* B1 SiC: LDA atomic volume 8.1 Å³ per atom [lab value: SiC (R3m): volume = 10.33 Å³/atom (diffraction)]
* NbFeSb half-Heusler: PBE ν (Hill average) 0.293, polycrystalline longitudinal elastic wave velocity v$_{l}$ 5.649 km s⁻¹, v$_{t}$ (polycrystal) 3.058 km s⁻¹, Debye characteristic temperature from elastic data 390.5 K [lab value: Debye temperature = 375 K (polycrystal, calorimetric, C/T vs T² fit below 11 K)]